{"compound": "Ag5CuSn2", "space_group": "Pm", "system": "-0.5% uniaxial strain along [001]", "method": "MACE-MPA-0 (machine-learned potential)", "V/N [A^3/atom]": 19}
{"compound": "2H-ScCuO2", "method": "WC", "V/N [A^3/atom]": 13, "experimental value": "volume = 12.79 Å³/atom (300 K, diffraction)"}
{"compound": "LaAlO3", "space_group": "P3m1", "method": "PBE", "V/N [A^3/atom]": 14, "experimental value": "LaAlO3 (Pm-3m): volume = 11.11 Å³/atom (diffraction)"}
{"compound": "LiSbSe2", "space_group": "P3m1, trigonal", "method": "PET-OMat-S (machine-learned potential)", "V/N [A^3/atom]": 30}